DFT results

* PdCo in P-3m1: GGA-PBEsol magnetic moment per atom 1.06 μB/atom; vs lab value: PdCo (alloy, Fm-3m): saturation moment per atom 1.165 μB (magnetic induction)
* BaSr₂CrO₅ in I4/mcm: PBE+U theoretical band gap on the k-point mesh, which may exceed the true gap (0 if below 0.1 eV) 1.50 eV
* Ge2SbGaTe5 in P3m1: rev-vdW-DF2 cell volume per atom 28.4 Å^3/atom
* gray As in R-3m: PBEsol+D3(BJ) energy relative to the Cmce phase -58.24 meV/atom
* MnP-type NiSi in Pnma, -0.5% biaxial strain in the (100) plane: GGA-PBE cell volume per atom 12.1 Å^3/atom; vs lab value: unstrained NiSi (Pnma): volume 12.15 Å³/atom (diffraction)
* InAlPSb in Pmm2, sheared by +1.5% between the [010] and [100] axes: HSE theoretical minimum direct band gap 0.743 eV
* Ge₅Si₂C in P3m1, uniaxial strain ∥ [11-20]: -3%: GGA-PBE (remark: doubtful) DOS within ~0.2 eV of EF 0.087 states/eV per atom
* LiMgVO₄ in Cmcm: PBE+U ΔHf -2.68 eV atom⁻¹
* ZrNbN₂ in P4/mmm, uniaxial strain ∥ [001]: -1%: GGA-PBEsol mean strain normal to the load axis 0.197 %
* Ta₆AlSiC₄ in P-6m2: GGA-PBEsol cell volume per atom 12.9 Å^3/atom
* Fe₃CoNi₈ in Pmmm, (001) biaxial strain, ε = -1.2%: GGA-PBEsol magnetic moment per atom 1.25 μB/atom
* CsCl-type MnHg: GGA-PBE (remark: not the ground state; doubtful: it includes the strain energy of another functional's geometry) ΔHf 0.29 eV atom⁻¹; vs lab value: formation enthalpy -1 kcal/mol
* KBiTe₂ in R-3m, (0001) biaxial strain, ε = +0.8%: r²SCAN strain energy Es 0.786 meV/atom, average in-plane stress (tensile positive) 0.417 GPa
* Sc₂InN₃ in C2/m: GGA-PBEsol minimum first-shell coordination distance d_min of N 2.193 Å, maximum first-shell bond length around nitrogen 2.326 Å
* LiInSi₂O₆ in Pmm2: GGA-PBE theoretical band-gap energy 1.96 eV
* CrSBr in Pmmn, 6 GPa: HSEsol magnetic moment per atom 1.00 μB/atom; vs lab value: CrSBr (orthorhombic layered van der Waals, Pmmn) at ambient pressure: saturation moment per atom 0.9167 μB (single crystal, in a saturating field, magnetization)